First-principles data

V₄Zn₂O (P4/mmm, tetragonal), no spin by r²SCAN => computed band gap 0.00 eV
LiCaYF₆ (I4₁/a, tetragonal) by r²SCAN => density 3.64 g/cm³, energy above competing phases 34 meV/atom, cohesive energy 5.54 eV/atom
Tl₂Bi₂CuO₅ (P4, tetragonal) by r²SCAN+rVV10 => volume 21.3 Å³/atom
Ag₂PdBr₆ (C2/m, monoclinic) by HSEsol => computed least direct gap 0.74 eV, density 5.17 g/cm³
Ba5PHF8 (P4mm) by HSE => computed band gap 2.78 eV
TaBeB (P6₃/mmc, hexagonal) by GGA-PBE => bulk modulus 244 GPa
β-NiB₄O₇ by r²SCAN => density 3.99 g/cm³, energy above competing phases 8 meV/atom, cohesive energy 6.43 eV/atom
TiSi₂S₄Cl₃ (Imma, orthorhombic) by r²SCAN+rVV10 => volume 25.0 Å³/atom
VO₂(M) by HSE => volume 9.9 Å³/atom; vs measured: volume = 9.79 Å³/atom (diffraction)
Ba2NiUO6 (Fm-3m) by r²SCAN => computed least direct gap 1.37 eV
CuFeSe2 (P-42m) by r²SCAN => spin polarisation of a current along its best direction 0.0 %, largest altermagnetic splitting 0.00 eV, mean altermagnetic splitting 0.000 eV, lead of the best altermagnetic order over the best other -27.2 meV per magnetic atom
La₂NiO₃F₂ (Cccm, orthorhombic) by GGA-PBE => volume 13.6 Å³/atom
KNiAlF₆ (C2/m, monoclinic) by r²SCAN+rVV10 => computed least direct gap 3.55 eV
Mg₂PdN₂ (Cmc2₁, orthorhombic) by HSEsol => volume 10.9 Å³/atom
NaEuTiO₄ (P4/nmm, tetragonal) by r²SCAN => net moment 0.86 μB/atom
CaTa₂O₆ (R3, rhombohedral) by r²SCANh => computed least direct gap 4.34 eV, density 7.04 g/cm³, energy above competing phases 81 meV/atom